Ce2AuP3 (Pnma): theory against experiment

### Volume
| source | value | notes |
|---|---|---|
| DFT-r2SCAN | 21.89 Å³/atom | calculated |
| experiment | 21.90 Å³/atom | diffraction |